When GaPO4 (P3121) is measured, the refractive index is 1.599 (single crystal, in the basal plane) and the refractive index is 1.611 (single crystal, along c). α-GaPO4 was studied in r2SCAN shifted to the HSE06 gap, where its ordinary refractive index at 589 nm equals 1.60 and its refractive index along the c axis at 589 nm equals 1.61.